## Cd5ZnP2Bi2 (Cmmm)
PBE+D3 results
computed bandgap: 0.0 eV

## NaCl-type LaP, (001) surface plane, 12.1 Å film
DFT-PBEsol results
computed bandgap: 0.0 eV

## ordered InP<sub>0.5</sub>Sb<sub>0.5</sub> (P3m1)
PBEsol+D3(BJ) results
computed bandgap: 0.0 eV

## HfSSe (P21/m), sheet, 3 layers
r²SCAN+D3(BJ) results
computed bandgap: 1.1 eV

## ordered CdTe<sub>0.5</sub>S<sub>0.5</sub> (Cm)
DFT-PBEsol results
computed bandgap: 0.7 eV

## hexagonal close-packed Ni, (10-10) surface plane, 4.3 Å film
DFT (LDA) results
computed bandgap: 0.0 eV
expt.: bulk Ni (Fm-3m): band gap 0 eV (a metal, no gap)

## NiSBr (Pmmn), nanosheet, 1 layer
optB88-vdW results
computed bandgap: 0.0 eV

## ordered Sn<sub>0.5</sub>Si<sub>0.5</sub>O<sub>2</sub> (Pmn2<sub>1</sub>), (100) surface plane, 7.5 Å film
HSE06+D3(BJ) results
remark: doubtful: the cell's symmetry or starting geometry may have kept it from a lower structure
computed bandgap: 1.9 eV

## HfZr<sub>2</sub>O<sub>6</sub> (C2)
GW (G0W0@PBEsol) results
computed bandgap: 6.3 eV

## ordered Cd<sub>0.2</sub>Hg<sub>0.2</sub>Zn<sub>0.6</sub>S (R3m), (11-20) surface plane, 7.8 Å film
rev-vdW-DF2 results
computed bandgap: 1.7 eV

## ordered K<sub>0.6</sub>Na<sub>0.4</sub>Cl (Immm), (010) surface plane, 12.1 Å film
HSE06@PBE results
computed bandgap: 6.2 eV

## BiGaO<sub>3</sub> (C2/m), (001) surface plane, 13.8 Å film
HSE06@PBE results
computed bandgap: 3.2 eV

## orthorhombic ZnSiN<sub>2</sub> (Pna2<sub>1</sub>)
DFT-HSE06 results
computed bandgap: 4.7 eV

## ZnNiTe<sub>2</sub> (P-3m1), (10-10) surface plane, 7.3 Å film
DFT-r2SCAN results
computed bandgap: 0.0 eV

## Li3GaAl2O6 (C2/m), (100) surface, 4.3 Å film
PBE0@PBE results
computed bandgap: 4.7 eV

## FeAl (R-3m)
DFT-r2SCAN results
computed bandgap: 0.0 eV
expt.: FeAl (Pm-3m): band gap 0 eV (metallic, no gap)

## TaNbW2 (C2/c), (001) surface, 6.9 Å film
DFT-PBE results
computed bandgap: 0.0 eV

## Au<sub>2</sub>InSn (Pmn2<sub>1</sub>), (100) surface plane, 8.1 Å film
DFT-PBE results
computed bandgap: 0.0 eV

## HgTiN2 (P3m1), (11-20) surface, 5.1 Å film
DFT-HSE06 results
computed bandgap: 2.4 eV

## CuCl (P42/ncm)
optB88-vdW results
computed bandgap: 2.2 eV
expt.: CuCl (F-43m): band gap 3.5 eV (direct)

## InSb, (110) film, about 9 Å thick, with P for the outermost Sb
DFT-PBE results
computed bandgap: 0.5 eV

## ordered In<sub>0.8</sub>Ga<sub>0.2</sub>As (Imm2), (010) surface plane, 10.8 Å film
PBEsol+D3 results
computed bandgap: 0.6 eV
expt.: In0.8Ga0.2As (alloy, zinc blende, F-43m): band gap 0.55 eV (film, 77 K, photoluminescence)

## GeSi2N4 (P21/m), (001) surface, 13.6 Å film
DFT-HSE06 results
computed bandgap: 2.6 eV

## ordered PbS<sub>0.5</sub>Se<sub>0.25</sub>Te<sub>0.25</sub> (R3m)
DFT-PBE results
computed bandgap: 0.5 eV

## Sn<sub>3</sub>TeSe<sub>5</sub>, nanosheet
HSE06@PBE results
computed bandgap: 1.2 eV

## Co2Ni3 (Immm), (001) surface, 12.2 Å film
DFT (LDA) results
computed bandgap: 0.0 eV

## Ga<sub>2</sub>AlP<sub>3</sub> (P3m1)
DFT-PBEsol results
computed bandgap: 1.5 eV

## C40 CrSi<sub>2</sub>, (0001) surface plane, 6.3 Å film
DFT-PBEsol results
computed bandgap: 0.0 eV
expt.: bulk CrSi2 (hexagonal C40, P6222): band gap 0.4 eV (quoted from earlier experiments)

## ordered Mg<sub>0.25</sub>Cd<sub>0.25</sub>Zn<sub>0.5</sub>S (R3m), (11-20) surface plane, 5.9 Å film
vdW-DF-cx results
computed bandgap: 2.7 eV

## ordered AlP<sub>0.5</sub>As<sub>0.5</sub> (Pmc2<sub>1</sub>)
DFT-PBEsol results
computed bandgap: 1.6 eV

## BaSr<sub>2</sub>Zr<sub>2</sub>Nb<sub>2</sub>O<sub>12</sub> (R3m)
DFT-r2SCAN results
computed bandgap: 2.6 eV

## MgPbF<sub>4</sub> (P4/mmm)
HSE06@PBE results
computed bandgap: 5.0 eV